compound & space group & system & method & remark & cell volume per atom [Å^3/atom] & measured \\
\hline
orthorhombic Pt$_2$Pd$_3$Ni$_3$ & Pmmm & - & GAM & doubtful & 14 & - \\
rhombohedral Mg$_2$SrUO$_6$ & R$\bar{3}$ & - & r²SCAN & - & 14 & - \\
trigonal ordered TiS$_{1.5}$Te$_{0.5}$ & P3m1 & - & HSE06+D3(BJ) & - & 19 & - \\
Pt4Cu2InGa & P4/mmm & - & r²SCAN & - & 15 & - \\
trigonal diniobium carbide & P$\bar{3}$m1 & - & GGA-PBEsol & - & 14 & - \\
C14H4S12 & P-1 & - & r2SCAN+D3(BJ)-ATM & - & 15 & volume 15.67 Å³/atom (292 K, diffraction) \\
cubic ScHfIrCo & F$\bar{4}$3m & (110) biaxial strain, ε = -1% & MACE-MPA-0 (machine-learned potential) & - & 16 & - \\
cubic Co$_7$Ge & Fm$\bar{3}$m & - & r²SCAN & - & 11 & - \\